Simulation summary

[LDA] silver gallium telluride [R-3m, rhombohedral], on the lattice of InGaTe2: mean density of states in a window of roughly ±0.2 eV centred on EF = 0.632 states/eV per atom, average Fermi velocity = 6.550 10⁵ m/s
[MACE-MPA-0 (machine-learned potential)] MgLa3O [Pm-3m, cubic]: longitudinal sound speed in the polycrystalline material = 3.947 km s⁻¹, shear sound speed (polycrystalline) = 2.194 km s⁻¹, Debye temperature from elastic wave velocities = 244.0 K
[PET-OMAD-S (machine-learned potential)] perovskite potassium tantalate, +1.2% shear strain between [110] and [001]: lattice thermal conductivity at 300 K, averaged over x, y and z = 14.51 W/mK, direction-averaged lattice contribution to the thermal conductivity at 300 K with every element isotopically pure = 14.60 W/mK [experimental value: unstrained KTaO3 (Pm-3m): thermal conductivity = 13.4 W/(m K) (300 K, 3-omega)]
[r²SCAN+rVV10] 3R-MoSe2 [R3m], +2.4% biaxial strain in the (0001) plane: volume per atom = 21.4 A^3/atom